First-principles data

In experiments on AgPb2Br5 (C2/c), the volume is 29.22 Å³/atom (diffraction). AgPb2Br5 (C2/c) was studied in r2SCAN+rVV10, where its V/N equals 28.9 Å³/atom.

Li4SrSi2 (R-3m, No. 166) was studied in DFT (r2SCAN), where its V/N equals 20.1 Å³/atom.

Na2NiAs2 (Cmcm, No. 63) was studied in DFT (r2SCAN), where its V/N equals 20.9 Å³/atom.

PtCuSi (Pnma) was studied in DFT (r2SCAN), where its V/N equals 14.4 Å³/atom.